compound	space group	system	method	remark	top zone-centre optical mode [cm-1]	measured
WS2	P63/mmc	-	PBE+D3(BJ)	without LO-TO splitting	438	highest zone-centre phonon = 438.3 cm⁻¹ (powder, 300 K, infrared reflectance)
Ge7Si	P3m1	+1% biaxial strain in the (0001) plane	PET-MAD-S 1.6 (machine-learned potential)	without LO-TO splitting	385	-